compound  space group  case  experimental value  theory  remark  volume per atom [Å^3/atom]
monoclinic Cd₂P₂O₇  C2/m, No. 12  at p = 3 GPa  Cd2P2O7 (P-1) at ambient pressure: volume = 12.12 Å³/atom (292 K, diffraction)  SevenNet-l3i5 (machine-learned potential)  -  12.6
cubic perovskite RbZnF3  Pm-3m  +1% biaxial strain in the (111) plane  unstrained RbZnF3 (P63/mmc): volume = 14.50 Å³/atom (diffraction)  DFT-PBE  -  14.9
B2 ScMg  Pm-3m, No. 221  -  -  DFT (LDA)  -  21.6
cubic Fe₃CuZn₄  Im-3m, No. 229  -  -  DFT-PBEsol  not the ground state  12.1
hexagonal BiSbSe₄  P-6m2, No. 187  -  -  PET-MAD-S 1.6 (machine-learned potential)  -  26.8
orthorhombic Sc₆GaN₇  Immm, No. 71  (001) in-plane biaxial strain of -1%  -  DFT-PBEsol  -  10.8
tetragonal YTaO₄  P-4m2, No. 115  at p = 4 GPa  YTaO4 (P2/c) at ambient pressure: volume = 12.22 Å³/atom (diffraction)  DFT-PBE  -  11.4
rhombohedral CdZnTe₂  R3m, No. 160  -  -  PET-OMat-S (machine-learned potential)  -  32.9
cubic Cs  Im-3m, No. 229  -  volume = 111.66 Å³/atom (78 K, diffraction)  AM05  -  117.6
Ag2SrTa2Te7  I4/mmm  -  -  DFT-PBEsol  -  29.3
B11 TiAg  -  -  TiAg (P4/mmm): volume = 17.17 Å³/atom (diffraction)  EAM (force field)  -  17.7
rhombohedral SnGe₇  R3m, No. 160  (0001) in-plane biaxial strain of +3%  -  DFT-PBEsol  -  25.4
anatase-type SnO2  I41/amd  -2% uniaxial strain along [110]  unstrained SnO2 (P42/mnm): volume = 11.92 Å³/atom (diffraction)  DFT-PBE  -  14.6
rock-salt ZrN  Fm-3m, No. 225  [001] axis strained uniaxially by +3%  unstrained ZrN (Fm-3m): volume = 11.99 Å³/atom (diffraction)  PET-MAD-S 1.6 (machine-learned potential)  -  12.4
GeSc2Se2Te2  I-4m2  +1.5% biaxial strain in the (001) plane  -  DFT-PBEsol  -  26.3
tetragonal K₂TaVO₆  P4/mmm, No. 123  -  -  PET-MAD-S 1.6 (machine-learned potential)  -  11.9
monoclinic WNbCN  Pm, No. 6  -  -  DFT-PBEsol  -  11.4
trigonal HfMoCN  P3m1, No. 156  -  -  DFT-PBE  -  11.1
tetragonal InGaN₂  I-42d, No. 122  -  -  GFN1-xTB (tight binding)  -  14.8
C54-TiSi₂  -  at p = 1.5 GPa  TiSi2 (Fddd) at ambient pressure: volume = 14.14 Å³/atom (diffraction)  DFT-r2SCAN  -  13.8
trigonal BeZn₂S₂Se  P3m1, No. 156  -  -  PBEsol+D3(BJ)  -  18.1
hexagonal CsCl  P6₃/mmc, No. 194  -  CsCl (Pm-3m): volume = 35.04 Å³/atom (diffraction)  DFT-PBEsol  -  50.2
monoclinic Ge₂Bi₂Te₅  Cm, No. 8  [100] axis strained uniaxially by +0.75%  -  PET-MAD-S 1.6 (machine-learned potential)  -  33.5
cubic Ni₃RhAl₄  Im-3m, No. 229  -  -  DFT-PBE  -  12.6